DFT results

We ran DFT-r2SCAN on substitutional iron on the cobalt site (Fe(Co)) in Nb2CoNi3 in #194 (substituted fraction x = 1/6) and found that its cell parameter a is 4.785 Å, its lattice constant c is 7.824 Å, its doped-site bond distance d_avg, averaged over the 6 nearest neighbours is 2.392 Å and its volume change per atom is 1.226 %.
When a (010) slab of CN (with a thickness of about 11 Å) is calculated with DFT-PBEsol, the cell parameter a is 2.361 Å, the b lattice parameter is 3.928 Å, the avg. NN distance rNN is 1.410 Å and the thickness d from the bottommost to the topmost atom is 8.704 Å.
We ran DFT-HSE06 on Zn2GeSi2O8 in #12 and found that its cell parameter a is 12.19 Å, its b lattice parameter is 2.815 Å and its lattice constant c is 9.283 Å.
We ran DFT-r2SCAN on substitutional nickel on the germanium site (Ni(Ge)) in kesterite copper zinc germanium sulfide (substituted fraction x = 1/5) and found that its cell parameter a is 5.296 Å, its lattice constant c is 10.49 Å, its doped-site bond distance d_avg, averaged over the 4 nearest neighbours is 2.215 Å and its volume change per atom is -0.744 %.
We ran r2SCAN+rVV10 on Ge substituting for Mo in alpha-MoO3 in Pnma (12.5% Ge) and found that its cell parameter a is 13.76 Å, its b lattice parameter is 3.668 Å, its lattice constant c is 3.880 Å, its doped-site bond distance d_avg, averaged over the 4 nearest neighbours is 1.869 Å and its volume change per atom is -1.005 %.
We ran DFT-r2SCAN on substitutional indium on the gallium site (In(Ga)) (next to 2 N) in Ga3NAs2 in #20 (substituted fraction x = 1/12) and found that its cell parameter a is 5.343 Å, its b lattice parameter is 15.64 Å, its lattice constant c is 5.328 Å, its doped-site bond distance d_avg, averaged over the 2 nearest neighbours is 2.218 Å and its volume change per atom is 2.275 %.
When Pu2Ni2Sn in P4/mbm is calculated with DFT-PBEsol (remark: not the ground state), the cell parameter a is 7.018 Å, the lattice constant c is 3.814 Å, the crystal density is 12.80 g/cc, the avg. NN distance rNN is 2.647 Å and the min. internuclear distance is 2.466 Å.
We ran DFT-HSE06 on monoclinic aluminum niobate and found that its cell parameter a is 12.11 Å, its b lattice parameter is 3.761 Å, its lattice constant c is 6.456 Å and its lattice angle β of the conventional cell is 107.7 degrees. In experiments on it, a = 12.156, b = 3.735, c = 6.489 Å (X-ray powder diffraction, on the paper's own axes).
When Ba2SrHf2O7 in #139 is calculated with DFT-r2SCAN, the cell parameter a is 4.145 Å and the lattice constant c is 21.68 Å.
When substitutional lead on the arsenic site (Pb(As)) (site 2 of 2) in Nb4AsP3 in #6 (substituted fraction x = 1/4) is calculated with DFT-r2SCAN, the cell parameter a is 6.759 Å, the b lattice parameter is 3.409 Å, the lattice constant c is 12.05 Å, the doped-site bond distance d_avg, averaged over the 6 nearest neighbours is 2.740 Å and the volume change per atom is 1.733 %.
We ran DFT-r2SCAN on Sn substituting for V in CV2 in P-3m1 (16.7% Sn) and found that its cell parameter a is 2.935 Å, its lattice constant c is 4.717 Å, its doped-site bond distance d_avg, averaged over the 3 nearest neighbours is 2.402 Å and its volume change per atom is 9.052 %.
We ran r2SCAN+rVV10 on alpha-ruthenium(III) iodide in #148 and found that its cell parameter a is 6.845 Å, its lattice constant c is 18.87 Å, its crystal density is 6.269 g/cc, its avg. NN distance rNN is 2.667 Å and its mean interlayer spacing ⟨d⟩ is 6.290 Å. In experiments on it, a = 6.791, c = 19.026 Å (single crystal, 300 K, single-crystal X-ray diffraction). In experiments on RuI3 (hexagonal, P63/mcm), the density is 6 g/cm³ (298 K).